Calculated properties

With r2SCAN+rVV10, we obtain for triclinic C9H19O5P (No. 2) a V/N of 8 A^3/atom.
Calculations on orthorhombic YbAu3 (No. 59) with r2SCAN yield a V/N of 20 A^3/atom. As measured, it has a volume of 18.70 Å³/atom (diffraction).
With r2SCAN, we obtain for orthorhombic Ti6NiRh5 (No. 71) a V/N of 14 A^3/atom.
With r2SCAN, we obtain for Ba3AgIn3 (C2/m) a V/N of 37 A^3/atom.
Calculations on La4Ti9Si4O30 (C2/m) with r2SCAN+U yield a V/N of 12 A^3/atom.
Calculations on cubic FeRhIrGa (No. 216) with r2SCAN yield a V/N of 14 A^3/atom.
Calculations on tetragonal YPd9In2 (No. 123) with r2SCAN yield a V/N of 16 A^3/atom.
Calculations on BaPd2Zn2 (Fddd) with r2SCAN yield a V/N of 22 A^3/atom.
Calculations on tetragonal C10H16 (No. 114) with r2SCAN+rVV10 yield a V/N of 7 A^3/atom. Measurements on it find a volume of 7.38 Å³/atom (diffraction).
Calculations on monoclinic TlPb2InF8 (No. 10) with r2SCAN yield a V/N of 17 A^3/atom.
With r2SCAN, we obtain for orthorhombic PdUSe3 (No. 62) a V/N of 23 A^3/atom. When PdUSe3 (Pnma) is measured, the volume is 22.22 Å³/atom (diffraction).
With r2SCAN, we obtain for orthorhombic Sr2NiCuGe4 (No. 38) a V/N of 20 A^3/atom.
With r2SCAN+U+rVV10, we obtain for monoclinic Cs3CuCd2Cl9 (No. 12) a V/N of 27 A^3/atom.
Calculations on tetragonal Li2TcO4 (No. 122) with r2SCAN yield a V/N of 12 A^3/atom.
With r2SCAN+rVV10, we obtain for monoclinic CsAlThSe4 (No. 11) a V/N of 31 A^3/atom.
Calculations on monoclinic Co3NbO8 (No. 9) with r2SCAN+U yield a V/N of 10 A^3/atom.
Calculations on rhombohedral PtBi2Se (No. 166) with r2SCAN+rVV10 yield a V/N of 25 A^3/atom.
With r2SCAN, we obtain for orthorhombic WCo2Rh (No. 63) a V/N of 12 A^3/atom.
With r2SCAN, we obtain for orthorhombic La2Pt3Ga2 (No. 63) a V/N of 21 A^3/atom.
Calculations on ThCr2Si2-type SrCo2P2 with r2SCAN yield a V/N of 16 A^3/atom. Experiment gives it a volume of 16.71 Å³/atom (diffraction).
With r2SCAN, we obtain for tetragonal Y3ZrAg2 (No. 123) a V/N of 25 A^3/atom.
With r2SCAN+rVV10, we obtain for triclinic C17H12N2O4 (No. 2) a V/N of 10 A^3/atom.
Calculations on monoclinic Na2H2P2O6·6H2O (No. 15) with r2SCAN+rVV10 yield a V/N of 9 A^3/atom. In the lab, it shows a volume of 9.38 Å³/atom (diffraction).
Calculations on BaCa2CuF8 (P-1) with r2SCAN yield a V/N of 15 A^3/atom.